Task: estimate the DFT-PBEsol result for ZrTi₅O₂ in #44 (remark: doubtful: the cell and its end members may not have kept one structure).
Answer: alloy formation enthalpy from the R-3c parent compounds Zr₃O and Ti₃O 0.343 meV atom⁻¹

Task: estimate the DFT-PBEsol result for CuBiS2 in Pnma.
Answer: lowest zone-center optical phonon frequency (negative if imaginary) 25.30 1/cm, orientation-averaged phonon thermal conductivity at 300 K 2.711 W m⁻¹ K⁻¹ and mean κ_lat of the monoisotopic crystal at T = 300 K 2.715 W m⁻¹ K⁻¹
Measurements on it find a thermal conductivity of 0.5 W/(m K) (300 K).

Q: What does hybrid DFT (HSE06) give for Ag₂ZnSiTe₄ in #82?
A: The E_f is -0.3 eV per atom.

Task: estimate the HISS result for Hf₂TiAg in #123.
Answer: mean atomic volume 20 Å³/atom

Q: What does DFT (r2SCAN) give for CaSbO2Cl in P21/m (+2% biaxial strain in the (001) plane, other dimensions held)?
A: The energy difference ΔE with respect to the unstrained lattice is 5.414 meV atom⁻¹ and the mean in-plane stress σ_∥ (positive = tensile) is 2.169 GPa.

Task: estimate the DFT (r2SCAN) result for BiSeO in #139 (at 4 gigapascals).
Answer: mean atomic volume 20 Å³/atom

Q: What does DFT (r2SCAN) give for YAlO₃ in #156 (under biaxial strain of -3% in the (0001) plane)?
A: The cell length a is 3.207 Å, the cell length c is 6.705 Å, the density ρ is 4.557 g/cm3, the mean nearest-neighbor separation is 1.930 Å, the d_min(Al–first shell) is 1.755 Å and the longest Al–neighbour distance in the first coordination sphere is 1.876 Å.
In experiments on unstrained YAlO3 (perovskite, Pnma), the density is 5.37 g/cm³ (single crystal).

Task: estimate the DFT-PBEsol result for ScZr₃ in #123 (cell parameters taken from YZr₃).
Answer: basal-plane ρλ 11.19 10⁻¹⁶ Ω m² and ρλ product along [001] 12.86 10⁻¹⁶ Ω m²

Task: estimate the DFT-PBEsol result for Sc₃ZnC in #176.
Answer: mean atomic volume 18 Å³/atom

Task: estimate the DFT (r2SCAN) result for alpha-FeSi₂.
Answer: electronic density of states near the Fermi level (within about 0.2 eV) 0.386 states/eV per atom and mean Fermi speed 2.547 10⁵ m/s

Task: estimate the DFT (r2SCAN) result for RuAu₃ in #221 (cell parameters taken from RuPt₃) (remark: without LO-TO splitting).
Answer: highest optical phonon frequency at Γ 221 1/cm

Task: estimate the SevenNet-0 (machine-learned potential) result for RbKI₂O₆ in #6.
Answer: E_f -1.0 eV per atom

Q: What does hybrid DFT (HSE06) give for Ir₂Ru in #71?
A: The calculated band gap E_g is 0.0 eV.

Q: What does PET-OMat-S (machine-learned potential) give for Al3BP3N in Pmm2?
A: The mean atomic volume is 16 Å³/atom.

Task: estimate the rVV10 result for SrPbCu₂O₂Te₂ in #156 (remark: without LO-TO splitting).
Answer: highest optical phonon frequency at Γ 469 1/cm

Q: What does MACE-MPA-0 (machine-learned potential) give for In4Al2NSb5 in Pm?
A: The mean atomic volume is 30 Å³/atom.